## SrV2O6 (C2/m), no spin
r2SCAN results
volume per atom: 14.4 Å3/atom
experimental value: SrV2O6 (Pnma): volume = 12.49 Å³/atom (diffraction)

## Cs2PtO2 (No. 139)
r2SCAN+rVV10 results
ρ: 6.09 g/cm³
energy above the convex hull of competing phases: -24 meV atom⁻¹
atomisation energy per atom: 3.87 eV atom⁻¹

## AgAl2Cl7 (No. 5)
HSE06 results
computed minimum direct band gap: 5.41 eV

## Fe2IrSi (P4/nmm)
r2SCAN results
energetic preference for ferromagnetism over the lowest-lying alternative ordering: 57 meV per magnetic atom

## CsCo2AsTe (I4mm)
r2SCAN results
volume per atom: 25.5 Å3/atom

## LiCrV6O8 (No. 12)
r2SCAN+U results
volume per atom: 9.8 Å3/atom

## Si(CN2)2 (silicon dicarbodiimide) (No. 118)
PBE results
ρ: 1.27 g/cm³
atomisation energy per atom: 6.08 eV atom⁻¹

## SrZn2Al2 (No. 139)
r2SCAN results
formation energy from the elements: -0.33 eV atom⁻¹

## Cs4Ag3F12 (No. 204)
PBE results
volume per atom: 21.2 Å3/atom

## ScMnNi (No. 74)
r2SCAN results
computed bandgap: 0.00 eV

## Rb2PtSe2 (No. 71)
DD-r2SCANH with spin-orbit coupling results
difference between the lowest direct and fundamental band gaps (E_dir − Eg) in DD-r2SCANH: 0.54 eV

## Zr2Bi (No. 59)
PBE results
volume per atom: 24.0 Å3/atom

## Ca2Fe2O5 (Ima2)
PBE results
magnetic moment: 0.00 Bohr magnetons per atom

## EuP2N4 (No. 40)
PBE results
computed bandgap: 0.96 eV

## Ca2BiCrO6 (Cmc21)
r2SCAN+U results
remark: the magnetic order is undecided
magnetic moment: 0.10 Bohr magnetons per atom

## SrIn2O4 (strontium indium oxide) (No. 227)
PBE results
formation energy from the elements: -1.92 eV atom⁻¹

## NaNbS2 (P63/mmc)
r2SCAN results
shear modulus of elasticity: 54 GPa
E-modulus: 133 GPa

## BaAl2S4 (barium aluminum sulfide) (No. 82)
HSE06 results
computed minimum direct band gap: 5.00 eV
experimental value: BaAl2S4 (cubic, Pa-3): band gap = 4.1 eV

## K3Ru4P5 (C2/m)
r2SCAN+rVV10 results
ρ: 4.39 g/cm³
atomisation energy per atom: 4.59 eV atom⁻¹
density of states at the Fermi level: 0.274 per eV per atom

## Rb2NiO3 (No. 15)
r2SCAN+U results
volume per atom: 16.6 Å3/atom

## CrSeCl (No. 216)
PBE results
ρ: 4.06 g/cm³
energy above the convex hull of competing phases: 3 meV atom⁻¹
atomisation energy per atom: 3.54 eV atom⁻¹

## RaCrF6 (R-3m)
r2SCAN+rVV10 results
volume per atom: 14.4 Å3/atom

## BaLaZnRuO6 (P1)
r2SCAN results
volume per atom: 12.8 Å3/atom

## YCoAl2 (No. 63)
the RPA on formation and cohesion (on PBEsol's orbitals) results
remark: from ferromagnetic hcp Co
formation energy in the random phase approximation: -0.52 eV atom⁻¹